TiP2S6 (Fdd2): theory against experiment

Volume. Calculations give 24.83 Å³/atom with r2SCAN+rVV10, 26.11 Å³/atom with PET-MAD-S 1.6 (machine-learned potential), 27.49 Å³/atom with revPBE, 24.42 Å³/atom with vdW-DF3-opt2, 25.74 Å³/atom with DFT (PBEsol), 26.23 Å³/atom with r2SCANh, 27.97 Å³/atom with DFT (PBE), 26.67 Å³/atom with MACE-MPA-0 (machine-learned potential) and 26.35 Å³/atom with DFT (r2SCAN). Experiment gives 24.13 Å³/atom (diffraction).